At the r²SCAN level, orthorhombic PtRhFeV (No. 47) (-0.5% uniaxial strain parallel to [001]) (remark: doubtful) shows a lowest optical-branch frequency at the BZ center (negative for an imaginary mode) of 113.8 cm-1.
At the GGA-PBEsol level, Fr2KH3 (I4/mmm) shows a lowest optical-branch frequency at the BZ center (negative for an imaginary mode) of 26.68 cm-1, an average high-frequency dielectric constant of 3.596, a direction-averaged n(0) of 1.896 and a birefringence (ne − no) of -0.031.
In the lab, unstrained SnSe2 (P-3m1) shows a thermal conductivity of 0.9 W/(m K) (single crystal, along c, 300 K, laser flash) and a thermal conductivity of 6.9 W/(m K) (single crystal, in the basal plane, 300 K, laser flash). According to r²SCAN+D3(BJ), 1T-tin diselenide (No. 164) (under biaxial strain of +1.5% in the (0001) plane) has a lowest optical-branch frequency at the BZ center (negative for an imaginary mode) of 123.8 cm-1, an average lattice thermal conductivity at 300 K of 5.508 W/(m·K), a basal-plane (⊥ c) lattice thermal conductivity at T = 300 K of 7.693 W/(m·K), a lattice contribution to the c-axis thermal conductivity at 300 K of 1.137 W/(m·K) and a lattice thermal conductivity (κxx + κyy + κzz)/3 at 300 K with one isotope per element of 5.599 W/(m·K).
According to rVV10, trigonal PtZrSe2Te2 (No. 156) (-0.75% uniaxial strain parallel to [11-20]) has a lowest optical-branch frequency at the BZ center (negative for an imaginary mode) of 27.15 cm-1.
According to GGA-PBEsol, hexagonal ZnAu (No. 187) has a lowest optical-branch frequency at the BZ center (negative for an imaginary mode) of 147.2 cm-1.
Experiment gives LiNbO3 (R3c) an electronic permittivity of 4.5 (single crystal, at 1060 nm, square of refractive index at 1.06 um), a refractive index of 2.2 (at 1060 nm, 298 K) and a size of the birefringence of 0.0919 (single crystal, at 600 nm). According to r²SCAN, ferroelectric lithium niobate has a lowest optical-branch frequency at the BZ center (negative for an imaginary mode) of 156.1 cm-1, an average high-frequency dielectric constant of 4.903, a direction-averaged n(0) of 2.214 and a birefringence (ne − no) of -0.057.
According to EAM (force field), monoclinic Ta4W5 (No. 12) has a lowest optical-branch frequency at the BZ center (negative for an imaginary mode) of 80.67 cm-1.
According to r²SCAN+D3(BJ), trigonal InSiTe3 (No. 162) (-1.6% uniaxial strain parallel to [1-100]) has a lowest optical-branch frequency at the BZ center (negative for an imaginary mode) of 38.68 cm-1.
According to PET-OMat-S (machine-learned potential), Ta4N3 (I4/mmm) has a lowest optical-branch frequency at the BZ center (negative for an imaginary mode) of 94.75 cm-1.
According to GGA-PBEsol, Au2SnSb (R-3m) has a lowest optical-branch frequency at the BZ center (negative for an imaginary mode) of 82.00 cm-1, a ρph(300 K) in the ab plane of 10.93 μΩ-cm, a 300 K lattice-scattering resistivity along c of 13.69 μΩ-cm, a λ of 0.716 and an average distance an electron travels between collisions at 300 K of 7.782 nm.
According to r²SCAN, In5GaAs3PSb2 (P1) has a lowest optical-branch frequency at the BZ center (negative for an imaginary mode) of 44.00 cm-1.
According to r²SCAN, rhombohedral TlSrB2O6 (No. 148) has a lowest optical-branch frequency at the BZ center (negative for an imaginary mode) of 97.03 cm-1.
At the r²SCAN level, monoclinic CdPb2S2Se (No. 8) (+3% biaxial strain in (001), no Poisson relaxation) shows a lowest optical-branch frequency at the BZ center (negative for an imaginary mode) of 35.58 cm-1, an average high-frequency dielectric constant of 9.219 and a direction-averaged n(0) of 3.036.
At the MACE-MPA-0 (machine-learned potential) level, cubic AuIr4Lu (No. 216) (same cell size and shape as LuNi4Au) shows a lowest optical-branch frequency at the BZ center (negative for an imaginary mode) of -40.21 cm-1.
According to DFT-LDA, B2 NiAl (Pm-3m) (+4.5% shear strain between [110] and [001]) has a lowest optical-branch frequency at the BZ center (negative for an imaginary mode) of 277.9 cm-1.
According to GAM, hexagonal InKSi (No. 187) has a lowest optical-branch frequency at the BZ center (negative for an imaginary mode) of 73.13 cm-1.